Computed values

MgO₉Sr₂Ti₃ in P4/mmm by r2SCAN+rVV10 -> density ρ 4.67 g/cm³, energy above the convex hull of competing phases 167 meV/atom, cohesive energy 6.34 eV atom⁻¹
Ti4Zn2N in Fd-3m by r2SCAN+rVV10 -> formation energy from the elements -0.74 eV atom⁻¹
Bi₂LaPb₂ in R3̄m by r2SCAN -> density ρ 8.84 g/cm³, energy above the convex hull of competing phases 123 meV/atom, cohesive energy 3.23 eV atom⁻¹, N(EF) 0.58 per eV per atom
CaCu₃Se₃(101̄1) surface in R3̄ by r2SCAN -> γ_surf 0.42 J m⁻²
Ag in Pm3̄m, NM calculation by r2SCAN -> density ρ 10.15 g/cm³, cohesive energy 2.84 eV atom⁻¹, N(EF) 0.298 per eV per atom [experiment: Ag (cubic close-packed, Fm-3m): density 10.5 g/cm³; Ag (fcc, Fm-3m): cohesive energy 284.6 kJ/mol]
BeTe₄Zn₃(1 0 0) surface in P4̄3m by the study of adsorption in HSE06 (starting from r2SCAN+rVV10's structures) -> HSE06 adsorption energy of S 0.58 eV
Al4(P2S6)3 in C2 by HSE06+D3 -> formation energy from the elements -0.63 eV atom⁻¹
Al₅Co in I4/mcm by r2SCAN+rVV10 -> total magnetic moment per atom 0.00 μ_B/atom
calcite-type AlBO3 in R-3c by r2SCAN+rVV10 -> volume per atom 7.9 Å^3/atom [experiment: volume 7.91 Å³/atom (diffraction)]
CaGe₃Rh in I4mm by r2SCAN -> density ρ 6.21 g/cm³, energy above the convex hull of competing phases 37 meV/atom, cohesive energy 4.40 eV atom⁻¹, N(EF) 0.33 per eV per atom
HfIr in P2₁/m by r2SCAN -> total magnetic moment per atom 0.00 μ_B/atom
Ca3MgSn2O8 in C2/c by r2SCAN -> density ρ 4.60 g/cm³, energy above the convex hull of competing phases 134 meV/atom, cohesive energy 5.21 eV atom⁻¹
BiCdSbSn in R3m by r2SCAN+rVV10 -> formation energy from the elements 0.09 eV atom⁻¹
GaSb24As7S48 in Cm by r2SCAN+rVV10 -> density ρ 4.31 g/cm³, energy above the convex hull of competing phases 23 meV/atom, cohesive energy 3.27 eV atom⁻¹
CoRu in Pmma, isolated Ir solute atom by r2SCAN -> enthalpy of dissolution per Ir atom -0.34 eV, ΔH_sol(Ir) at saturation -0.10 eV, change in supercell volume due to one Ir atom 4.3 Å^3
Nb₁₂Te₁₆Tl in P3̄ by r2SCAN+rVV10 -> total magnetic moment per atom 0.00 μ_B/atom